When rhombohedral Ba1 N2 Si1 [R3m] (using the PbSiN2 cell parameters) is calculated with HSE06@PBE, the calculated electronic band gap is 1.37 eV. When unstrained Ba1 N2 Si1 (Cmce) is measured, the band gap is 4.1 eV (powder, diffuse reflectance).